{"compound": "RhCaP", "space_group": "P-6m2, No. 187", "method": "GGA-PBEsol", "calculated electronic band gap [eV]": 0.00}
{"compound": "KNaLi2Te2", "space_group": "P4mm", "method": "WC", "effective mass of electrons [mₑ]": 0.24}
{"compound": "NiSi2", "space_group": "Fm-3m", "system": "+2% biaxial strain in the (001) plane, other dimensions held", "method": "r²SCAN", "product of resistivity and electron mean free path in the ab plane [10⁻¹⁶ Ω m²]": 13.34, "ρ0 × λ (∥ c) [10⁻¹⁶ Ω m²]": 14.02, "strain energy [meV/atom]": 10.82, "mean in-plane stress σ∥ (positive = tensile) [GPa]": 6.327}
{"compound": "ZnMgO2", "space_group": "Pmmn, No. 59", "system": "P = 8 GPa", "method": "PET-OMat-S (machine-learned potential)", "mean κ_lat (T = 300 K) [W m⁻¹ K⁻¹]": 13.38, "mean κ_lat of the monoisotopic crystal at room temperature [W m⁻¹ K⁻¹]": 13.62}
{"compound": "B2AlInPAs3", "space_group": "Cm, No. 8", "method": "r²SCAN", "remark": "doubtful", "effective mass of electrons [mₑ]": 0.27}
{"compound": "zircon-type LuPO4", "system": "[001] axis strained uniaxially by -3%", "method": "HSE", "calculated electronic band gap [eV]": 8.22, "measured": "unstrained LuPO4 (I41/amd): optical gap 8.6 eV (host exciton creation energy)"}
{"compound": "C40 VSi2", "space_group": "P6422", "method": "GGA-PBEsol", "atomic volume [A^3/atom]": 12.4, "measured": "volume 12.82 Å³/atom (diffraction)"}
{"compound": "WSi2C3", "space_group": "Imm2, No. 44", "system": "[001] axis strained uniaxially by +0.75%", "method": "r²SCAN", "a [Å]": 3.029, "unit cell dimension b [Å]": 9.579, "c-axis length [Å]": 4.647, "density [g cm⁻³]": 6.798, "average nearest-neighbor distance [Å]": 1.905, "minimum first-shell distance around Si [Å]": 1.877}
{"compound": "Al4CuPtY2", "space_group": "Amm2, No. 38", "system": "keeping the Sc2PtCuAl4 lattice", "method": "r²SCAN", "average nearest-neighbor distance [Å]": 2.563, "average Y-site bond length (13 nearest neighbors) [Å]": 3.039}
{"compound": "Rb2K3NaO2Te", "space_group": "Pmm2", "method": "SCAN+rVV10", "remark": "doubtful: the cell isn't fully relaxed", "direction-averaged hole mass mh (harmonic mean) [mₑ]": 2.106}
{"compound": "ZrLaAs2", "space_group": "R-3m, No. 166", "method": "r²SCAN", "density [g cm⁻³]": 6.480, "average nearest-neighbor distance [Å]": 2.844, "a [Å]": 4.067, "c-axis length [Å]": 20.39, "average Zr-site bond length (6 nearest neighbors) [Å]": 2.784}
{"compound": "In2ZnCl4", "space_group": "C2/m, No. 12", "method": "rVV10", "formation energy per atom [eV/atom]": -1.13}
{"compound": "Cd3BeTe3S", "space_group": "Cm, No. 8", "method": "vdW-DF3-opt2", "direction-averaged hole mass mh (harmonic mean) [mₑ]": 0.215}
{"compound": "ZnBaOS", "space_group": "P63mc, No. 186", "method": "r²SCAN", "mean κ_lat (T = 300 K) [W m⁻¹ K⁻¹]": 3.169, "κL perpendicular to c at room temperature [W m⁻¹ K⁻¹]": 3.314, "phonon thermal conductivity along the c-axis at room temperature [W m⁻¹ K⁻¹]": 2.879, "mean κ_lat of the monoisotopic crystal at room temperature [W m⁻¹ K⁻¹]": 3.195}
{"compound": "Ag4AlCa", "space_group": "F-43m, No. 216", "method": "WC", "near-Fermi-level density of states (DOS, window half-width ≈ 0.2 eV) [states/eV per atom]": 0.485}
{"compound": "Ga2AlPAs2", "space_group": "I-4m2, No. 119", "method": "DFT-LDA", "polycrystalline transverse sound velocity [km s⁻¹]": 3.258, "Debye temperature derived from elastic moduli [K]": 387.9}